At the DSH level, Sc₂SbAsO₆ [R3m] ((10-10) biaxial strain, ε = -1.6%) shows a calculated band-gap energy of 6.2 eV. According to PBEsol, Mg₂CdZn₂O₅ [R-3m] has a calculated band-gap energy of 1.4 eV. According to LC-ωPBE, Mg₂Cd₄TeSSe₄ [C2/m] (under biaxial strain of -2.25% in the (001) plane, other dimensions fixed) (remark: doubtful) has a calculated band-gap energy of 4.8 eV. According to HSE12+SOC, Ti₃NbAl₄ [Pm] has a calculated band-gap energy of 0.0 eV. According to HSE06, LiCu₃TiTe₄ [P-43m] (under biaxial strain of +4.5% in the (111) plane, other dimensions fixed) has a calculated band-gap energy of 1.8 eV. Experimentally, unstrained LiCu3TiTe4 (P-43m) has a band gap of 1.34 eV (powder, diffuse reflectance). According to r2SCAN, HgSc₂SeTe₃ [P1] has a calculated band-gap energy of 1.2 eV. At the HISS level, In₃AlSb₄ [Amm2] shows a calculated band-gap energy of 1.2 eV. According to RS-DDH, Sr2Ta2O7 [Cmcm] has a calculated band-gap energy of 5.2 eV. As measured, it has a band gap of 4.6 eV (powder). According to HISS, NbPt [P4/mmm] (at the lattice parameters of NbRh) has a calculated band-gap energy of 0.0 eV. As measured, unstrained NbPt (phase not stated) has a band gap of 0 eV (a metal, no gap). At the PBEsol+DMFT level, PdAuCuIn [P-1] shows a calculated band-gap energy of 0.0 eV. At the SCAN level, InGaZnO₄ [R3m] (at a pressure of 8 GPa) shows a calculated band-gap energy of 1.8 eV. As measured, InGaZnO4 (R-3m) at ambient pressure has a band gap of 3.27 eV (powder, optical gap). According to HSE12, Ca₂PdNiZn [Imm2] (at a pressure of 20 GPa) has a calculated band-gap energy of 0.0 eV.